Within r2SCAN, NaPdTl$_{2}$F$_{6}$ (sodium palladium thallium fluoride) (I4/mmm, tetragonal) is found to have a cell parameter a of 5.947 Å, a unit cell dimension c of 8.846 Å, a ρ of 6.923 g/cc, an average nearest-neighbour interatomic distance of 2.237 Å and a closest atom–atom distance of 1.964 Å.

Within PBEsol, intermetallic TaRuCoAl (F$\bar{4}$3m, cubic) is found to have a cell parameter a of 6.024 Å.

Within PBEsol, Mg3CdZn2Te6 (Cm) is found to have a cell parameter a of 7.721 Å, a lattice parameter b of 4.468 Å, a unit cell dimension c of 22.18 Å, a ρ of 4.726 g/cc, an average nearest-neighbour interatomic distance of 2.707 Å and a mean bond length at the Te site for 4-fold coordination of 2.741 Å.

Within r2SCAN, Au$_{4}$GeP$_{10}$ (R3m, rhombohedral) is found to have a cell parameter a of 7.341 Å and a unit cell dimension c of 18.24 Å.

Experiment gives Pt2In3 (P-3m1) a = 4.53, c = 5.51 Å (D5_13). Within PBEsol, intermetallic Pt$_{2}$In$_{3}$ (P$\bar{3}$m1, trigonal) is found to have a cell parameter a of 4.536 Å and a unit cell dimension c of 5.535 Å.

A Mn substitutional on Zr in c-trizirconium tetranitride (substitution level 1/12) was studied in r2SCAN, where its cell parameter a equals 6.768 Å, its mean dopant–neighbour distance over the 8 closest atoms equals 2.347 Å and its volumetric strain based on volume per atom equals -0.403 %.

An I substitutional on Te in Y$_{4}$As$_{3}$Te (P6$_{3}$/mmc, hexagonal) (substitution level 1/6) was studied in r2SCAN, where its cell parameter a equals 4.164 Å, its unit cell dimension c equals 27.59 Å, its mean dopant–neighbour distance over the 6 closest atoms equals 3.252 Å and its volumetric strain based on volume per atom equals 0.122 %.

ZrCu6Ga6 (C2/m) was studied in r2SCAN, where its cell parameter a equals 9.929 Å, its lattice parameter b equals 8.287 Å and its unit cell dimension c equals 5.128 Å.

Within r2SCAN, Mn substituting for Cu in IrCuAl6 (P4/mmm) (1 in 4) is found to have a cell parameter a of 3.867 Å, a unit cell dimension c of 7.731 Å, a mean dopant–neighbour distance over the 12 closest atoms of 2.749 Å and a volumetric strain based on volume per atom of -0.232 %.

Measurements on B2Co2Pr (I4/mmm) find a = 3.599, c = 9.951 Å. Within PBEsol, B2Co2Pr (I4/mmm, tetragonal) is found to have a cell parameter a of 3.528 Å, a unit cell dimension c of 9.552 Å, a ρ of 7.834 g/cc, an average nearest-neighbour interatomic distance of 2.167 Å and a closest atom–atom distance of 1.983 Å.

In$_{4}$GaAl$_{3}$N$_{8}$ (indium gallium aluminum nitride) (Cm, monoclinic) was studied in r2SCAN, where its cell parameter a equals 22.36 Å, its lattice parameter b equals 3.316 Å and its unit cell dimension c equals 5.796 Å.

Within r2SCAN, Cl substituting for S (site 1 of 2) in BaSr2S3 (Immm) (1 in 15) is found to have a cell parameter a of 4.353 Å, a lattice parameter b of 6.180 Å, a unit cell dimension c of 13.10 Å, a mean dopant–neighbour distance over the 6 closest atoms of 3.183 Å and a volumetric strain based on volume per atom of -0.342 %.

MnPd7 (Fm-3m) was studied in PBEsol (remark: not the ground state), where its cell parameter a equals 7.740 Å.

Within r2SCAN, RbCd$_{4}$P$_{2}$As (R$\bar{3}$m, rhombohedral) is found to have a cell parameter a of 4.410 Å and a unit cell dimension c of 37.11 Å.

Within r2SCAN, intermetallic ZrCu$_{2}$Sn (P6$_{3}$/mmc, hexagonal) is found to have a cell parameter a of 4.294 Å and a unit cell dimension c of 8.433 Å.

A Co substitutional on Fe (site 4 of 6) in intermetallic MnFe$_{6}$Pt$_{3}$Ni$_{4}$ (P4mm, tetragonal) (dopant: Co, 16.7%) was studied in r2SCAN, where its cell parameter a equals 2.663 Å, its mean dopant–neighbour distance over the 12 closest atoms equals 2.595 Å and its volumetric strain based on volume per atom equals -0.732 %.

A Te substitutional on Ta (site 2 of 2) in 6R-tantalum(IV) sulfide (substitution level 1/8) was studied in r²SCAN+rVV10, where its cell parameter a equals 3.408 Å, its unit cell dimension c equals 36.03 Å, its mean dopant–neighbour distance over the 6 closest atoms equals 2.688 Å and its volumetric strain based on volume per atom equals 4.078 %.

Within PBEsol, a Ni substitutional on Co in intermetallic Sc$_{3}$CoPd$_{2}$ (P4/mmm, tetragonal) (substitution level 1/4) is found to have a cell parameter a of 3.173 Å, a unit cell dimension c of 9.849 Å, a mean dopant–neighbour distance over the 8 closest atoms of 2.710 Å and a volumetric strain based on volume per atom of 0.341 %.

Ga$_{8}$PAs$_{4}$Sb$_{3}$ (R3m, rhombohedral) was studied in r2SCAN, where its cell parameter a equals 4.116 Å and its unit cell dimension c equals 80.72 Å.

A Hf substitutional on Nb in intermetallic Nb$_{2}$Zn$_{3}$Ga (R$\bar{3}$m, rhombohedral) (substitution level 1/8) was studied in r2SCAN, where its cell parameter a equals 4.999 Å, its unit cell dimension c equals 12.49 Å, its mean dopant–neighbour distance over the 16 closest atoms equals 3.002 Å and its volumetric strain based on volume per atom equals 0.981 %.

A Nb substitutional on Cd in wurtzite cadmium(II) selenide (P6$_{3}$mc, hexagonal) (dopant: Nb, 25%) was studied in r2SCAN, where its cell parameter a equals 4.334 Å, its unit cell dimension c equals 6.987 Å, its mean dopant–neighbour distance over the 4 closest atoms equals 2.585 Å and its volumetric strain based on volume per atom equals -1.780 %.

intermetallic Sr$_{3}$LaPt$_{8}$ (Cm, monoclinic) was studied in r2SCAN, where its cell parameter a equals 9.586 Å, its lattice parameter b equals 5.535 Å and its unit cell dimension c equals 9.563 Å.

Bi$_{2}$FeAlO$_{6}$ (bismuth iron aluminum oxide) (R$\bar{3}$, rhombohedral) was studied in r2SCAN (remark: not the ground state), where its cell parameter a equals 5.527 Å and its unit cell dimension c equals 13.17 Å.

Experimentally, LaCuO3 (R-3c) has a = 5.499, c = 13.217 Å (trigonal). LaCuO3 (R-3c) was studied in r2SCAN, where its cell parameter a equals 5.484 Å and its unit cell dimension c equals 13.18 Å.

In$_{3}$Ga$_{3}$AlP$_{7}$ (indium gallium aluminum phosphide) (R3m, rhombohedral) was studied in r2SCAN, where its cell parameter a equals 3.992 Å and its unit cell dimension c equals 68.75 Å.

Within r2SCAN, Mg substituting for Pt in A15 Nb3Pt (Pm-3n) (1 in 8) is found to have a cell parameter a of 5.181 Å, a mean dopant–neighbour distance over the 12 closest atoms of 2.900 Å and a volumetric strain based on volume per atom of 0.570 %.

A Zr substitutional on U in UFeC$_{2}$ (uranium iron carbide) (P4/nmm, tetragonal) (substitution level 1/8) was studied in r2SCAN, where its cell parameter a equals 3.493 Å, its unit cell dimension c equals 7.066 Å, its mean dopant–neighbour distance over the 13 closest atoms equals 2.673 Å and its volumetric strain based on volume per atom equals -0.838 %.

A N substitutional on C in Ge$_{6}$Si$_{3}$C (I$\bar{4}$m2, tetragonal) (substitution level 1/5) was studied in r2SCAN, where its cell parameter a equals 3.821 Å, its unit cell dimension c equals 26.91 Å, its mean dopant–neighbour distance over the 4 closest atoms equals 2.222 Å and its volumetric strain based on volume per atom equals 0.213 %.

Within r2SCAN, a Ru substitutional on Y in rock-salt yttrium mononitride (Fm$\bar{3}$m, cubic) (dopant: Ru, 25%) is found to have a cell parameter a of 4.816 Å, a mean dopant–neighbour distance over the 6 closest atoms of 2.439 Å and a volumetric strain based on volume per atom of -4.787 %.

LaFAt2 (R3m) was studied in HSE06+D3, where its cell parameter a equals 4.315 Å, its unit cell dimension c equals 24.83 Å, its ρ equals 7.191 g/cc, its average nearest-neighbour interatomic distance equals 2.947 Å and its avg. interlayer spacing equals 8.276 Å.

A Cd substitutional on Ga in intermetallic WCr$_{4}$Ga (F$\bar{4}$3m, cubic) (substitution level 1/4) was studied in r2SCAN, where its cell parameter a equals 6.744 Å, its mean dopant–neighbour distance over the 16 closest atoms equals 2.845 Å and its volumetric strain based on volume per atom equals 1.258 %.

A P substitutional on Ge in half-Heusler ZrNiGe (substitution level 1/8) was studied in r2SCAN, where its cell parameter a equals 5.839 Å, its mean dopant–neighbour distance over the 4 closest atoms equals 2.487 Å and its volumetric strain based on volume per atom equals -0.907 %.